Computed values

compound	space group	system	method	remark	net magnetization [μB per atom]	lab value
Ag4Fe2Sn2Se7S	Pm	at 2 GPa	DFT (PBEsol)	-	0.00	-
gadolinium cuprate (Gd2CuO4)	I4/mmm, no. 139	at 8 GPa	HSE06 hybrid DFT	doubtful: a missing or small moment may come from starting with too little spin, or none	1.99	-
Au2Ni2TeO6	C2/m, no. 12	-	DFT (PBEsol)	not the ground state	0.36	-
intermetallic Mn2FePtNi8	Cm, no. 8	+1.6% biaxial strain in the (100) plane	HISS	-	1.44	-
cesium rubidium manganese oxide CsRb2MnO4	I-4, no. 82	on the lattice of CsRb2ReO4	r2SCAN meta-GGA	-	0.25	-
intermetallic Sc3Cu4	I4/mmm, no. 139	-1.6% biaxial strain in the (001) plane	HSE06 hybrid DFT	-	0.15	-
Fe4CoGa2	R-3m	-	DFT-LDA	-	1.09	-
intermetallic W4Fe	I4/m, no. 87	-	DFT (PBEsol)	-	0.44	-
indium manganese zinc fluoride In2MnZnF6	Fm-3m, no. 225	-3% uniaxial strain along [110]	HSEsol	-	0.50	-
Fe2TeS6	P42/mnm, no. 136	at 15 GPa	AM05	-	0.28	-
Ti5MoFe6	Immm	+3.6% uniaxial strain along [100]	DFT (PBEsol)	-	0.12	-
MnMoS4Cl	P4/nmm	-	r2SCAN+rVV10	-	0.00	-
D019 Fe3Sn	P63/mmc	-	MS-PBEl	-	1.88	net moment = 1.7 μB/atom (at 2 K, by SQUID magnetometry, on a single crystal)
intermetallic FeRuZn6	Cmcm, no. 63	+0.75% shear strain between [010] and [001]	HSE06 hybrid DFT	-	0.00	-
potassium rhenium fluoride KReF6	Fm-3m, no. 225	-	DFT (PBEsol)	-	0.25	-
lithium chromium selenide LiCrSe2	R-3m, no. 166	-	r2SCAN+SOC	-	0.75	-